We ran HSE03 on the rock-salt tin selenide(110) surface (8.4 Å thick film) and found that its IP is 4.70 eV. Experiment gives SnSe (orthorhombic (GeS-type, Pnma)) an ionisation energy of 4.92 eV ((100) face, XPS secondary cut-off).
When the (010) surface of CaScAuTe3 (P21/m) (10.3 Å film) is calculated with DFT-r2SCAN, the IP is 4.62 eV.
When the ZnInNO(010) surface (Pmc21) (17.4 Å thick film) is calculated with r2SCAN+D4, the IP is 5.60 eV.
We ran DFT-r2SCAN on the (010) surface of AgZnGaTe3 (Cm) (6.5 Å film) and found that its IP is 5.36 eV.
We ran DFT-r2SCAN on the Hg3ZnSe2Te2(11-20) surface (R3m) (6.6 Å thick film) and found that its IP is 5.39 eV.
We ran DFT-PBEsol on the (010) surface of CsOsNO3 (Pnma) (7.3 Å film) and found that its IP is 7.05 eV.
When the K2PbSn2Se4(010) surface (C2/m) (4.2 Å thick film) is calculated with HISS+SOC, the IP is 5.24 eV.
When the CdHgZnSe3(010) surface (Cm) (6.3 Å thick film) is calculated with DFT-HSE06, the IP is 6.06 eV.